## TlSnF3 (Pc)
HSE06 results
computed band gap: 3.80 eV

## LuCd2NbO6 (R3)
r2SCANh results
computed band gap: 3.88 eV

## BaBi4Te4Se3 (P-3m1)
HSE06 results
computed band gap: 0.71 eV

## CuCr2S3Cl (R-3m)
PBE results
computed band gap: 0.44 eV

## K3PdBi (Cmcm)
HSE06 results
computed band gap: 0.00 eV

## antifluorite K2PtCl6 (Fm-3m)
HSEsol results
computed band gap: 3.23 eV

## RbY2CuS6 (C2/m)
HSE06 results
computed band gap: 1.44 eV

## LiF (P-6m2), start: r²SCAN
GW (G0W0 from r2SCAN) results
computed band gap: 14.50 eV
experiment: LiF (Fm-3m): band gap 13.7 eV (single crystal, optical absorption)

## B-Nb2O5 (C2/c)
r²SCAN results
computed band gap: 3.05 eV
experiment: Nb2O5 (U3O8 type): band gap 3.3 eV

## Sr3Fe2O4Cl2 (I4/mmm)
r2SCAN+U results
computed band gap: 2.82 eV

## Cs2Zn3GeSb4 (C222)
r²SCAN results
computed band gap: 0.00 eV

## ZrV2H6 (I41md)
r²SCAN results
computed band gap: 0.00 eV

## RbAu3Tl5 (P6/mmm)
r²SCAN results
computed band gap: 0.00 eV

## Sr4OCl6 (P63mc)
DD-r2SCANH with spin-orbit coupling results
computed band gap: 7.95 eV

## RbCrCl3 (P63/mmc)
PBE results
computed band gap: 0.08 eV

## TlPt2Se3 (P-3m1)
HSE06 results
computed band gap: 0.99 eV

## LiAlSiO4 (Pc)
DD-r2SCANH results
computed band gap: 9.64 eV

## TlCuTe (Pnma)
HSE06 results
computed band gap: 0.59 eV

## Hg5Br3Cl (Cm)
HSE06 results
computed band gap: 2.36 eV

## Cs2Cr7O16 (P-42m)
HSE06 results
computed band gap: 1.80 eV

## RbPb2Br5 (I4/mcm)
PBE results
computed band gap: 3.04 eV
experiment: optical gap 3.42 eV (polarized optical absorption edge)

## ordered MgSe0.2S0.8 (R-3m)
r2SCANh results
computed band gap: 3.25 eV

## SiBCP (R3m)
PBE results
computed band gap: 0.77 eV

## MgZrN2 (I41/amd)
HSE06 results
computed band gap: 1.60 eV